formula  symmetry  system  functional  remark  result  lab value
NiRh3  No. 63  -  r2SCAN meta-GGA  -  maximum local moment m_max 1.06 μB; magnetic polarization J 0.69 T; unsigned degree of spin polarisation at EF 21 %; energy of the lowest non-ferromagnetic order relative to the ferromagnetic state 13 meV per magnetic atom  -
Th3Rh3Sb4  No. 220  -  r2SCAN meta-GGA  -  E_form -1.07 eV atom⁻¹  -
half-Heusler YAuSn (111)  -  -  r2SCAN meta-GGA  may be polar  specific surface energy 1.31 J/m2  -
LaHg2Ga3  No. 63  -  r2SCAN meta-GGA  -  total magnetic moment per atom 0.00 μB per atom  -
PtGa (10-10)  No. 194  -  RPBE  -  ΔE_ads(OH) at the RPBE level 0.08 eV  -
K2Ca3Pt9P7  P-6  (12-31) surface, another cut  r²SCAN+rVV10  -  specific surface energy 0.88 J/m2  -
Cu3Mg2In3Si4S16  No. 81  -  derived from HSE06, and from the study of doping limits (r²SCAN, against HSE06's band edges)  -  energy span from the hole-doping limit to the electron-doping limit 0.94 eV  -
Co5Ni2Pt5  No. 11  -  r2SCAN meta-GGA  -  E_form -0.11 eV atom⁻¹  -
V2O5  No. 85  element: Li  the filling of voids (r²SCAN)  -  number of Li atoms inserted per formula unit 1  -
ThO  No. 225  -  r2SCAN meta-GGA  -  total magnetic moment per atom 0.00 μB per atom  -
PaV2Ge2C  No. 123  -  r2SCAN meta-GGA  -  compression modulus 180 GPa  -
BaLa3Ga4 (001)  No. 59  -  r²SCAN+rVV10  -  work function Φ 2.13 eV  -
MgPtAu3ScO6  No. 182  -  r2SCAN meta-GGA  -  calculated density 10.05 g/cm3; cohesive energy of the solid 4.75 eV atom⁻¹  -
(NO)2(S2O7)  No. 15  -  r²SCAN+rVV10  -  calculated bandgap energy 1.87 eV  -
Ta2MoC3  No. 194  -  r2SCAN meta-GGA  -  calculated bandgap energy 0.00 eV  -
HoPt (101)  No. 62  -  r2SCAN meta-GGA  -  specific surface energy 1.35 J/m2  -
CsB3H  No. 139  -  r²SCAN+rVV10  -  compression modulus 43 GPa  -
LaB3O6  No. 15  -  r2SCAN meta-GGA  -  E_form -2.98 eV atom⁻¹  -
ReO  No. 164  spin-paired calculation  r2SCAN meta-GGA  -  calculated density 13.41 g/cm3; cohesive energy of the solid 6.32 eV atom⁻¹; density of states at the Fermi level 0.461 per eV per atom  -
testibiopalladite (PdSbTe)  -  -  r2SCAN meta-GGA  -  atomic volume 24.1 Å3/atom  volume = 23.27 Å³/atom (diffraction)
NaLaSe2  I41/amd  -  r2SCAN meta-GGA  -  ε∞ (r2SCAN) 5.64  -
Rb3As2Cl9  No. 164  -  r²SCAN+rVV10  -  shear modulus G 11 GPa; elastic modulus 28 GPa  -
Bi10MnTe7  No. 12  -  r²SCAN+rVV10  -  E_form -0.20 eV atom⁻¹  -
BaGa4O7 (31-1)  No. 15  -  r2SCAN meta-GGA  -  VBM depth below vacuum 6.40 eV  -
Ag2AuGe  No. 59  -  r2SCAN meta-GGA  -  E_form 0.09 eV atom⁻¹  -
CuZn2AlS4  No. 31  Cu-site Ni  r²SCAN, against HSE06's band edges  -  donor ionization energy 2.19 eV; acceptor energy level EA measured from the top of the valence band 2.55 eV; distance of the deepest charge transition level from the closer band edge 1.02 eV; acceptor PL peak energy 1.98 eV; classical capture barrier height in the configuration coordinate diagram 4.68 eV  -
Sc2SeSCl2  No. 13  -  r²SCAN+D4  -  shear modulus G 20 GPa; elastic modulus 49 GPa  -
HfSnO4  No. 65  interstitial H atom  derived from HSE06, and from the study of a defect (r²SCAN, against HSE06's band edges, with one trapped carrier's self-interaction removed), and from the study of a defect (r²SCAN, against HSE06's band edges)  -  H⁺ formation energy at the hydrogen donor level 2.21 eV  -
AlTi2Se4  Fd-3m  -  r²SCAN+rVV10  -  maximum local moment m_max 1.09 μB; magnetic polarization J 0.00 T; unsigned degree of spin polarisation at EF 0.00 %; energy of the lowest non-ferromagnetic order relative to the ferromagnetic state -20 meV per magnetic atom  -
Ti2ON2  No. 1  -  r²SCAN+rVV10  -  compression modulus 237 GPa  -
Ga5As3S3  No. 33  -  r²SCAN+rVV10  -  calculated density 4.49 g/cm3; energy relative to competing phases 24 meV atom⁻¹; cohesive energy of the solid 3.64 eV atom⁻¹  -
Li3Al5Te8  No. 1  -  r²SCAN+rVV10  -  calculated density 4.13 g/cm3; energy relative to competing phases 92 meV atom⁻¹; cohesive energy of the solid 3.36 eV atom⁻¹  -